Simulation summary

TiVSi [P4/nmm] was studied in r2SCAN+rVV10, where its density of states within about 0.2 eV of the Fermi level equals 0.510 states/eV per atom.
ScMn2Si2 [I4/mmm] (at the lattice parameters of DyMn2Si2) was studied in WC, where its calculated band gap equals 0.00 eV.
Within r2SCAN, Sn2AsTe [R-3m] is found to have a density of states within about 0.2 eV of the Fermi level of 0.533 states/eV per atom.
hexagonal-diamond Ge (uniaxial strain ε = -1% along [1-100]) was studied in PBEsol (remark: without LO-TO splitting), where its top optical phonon equals 291 cm⁻¹. In experiments on unstrained Ge (4-layer polytype, P63/mmc), the highest zone-centre phonon is 299 cm⁻¹ (powder, Raman).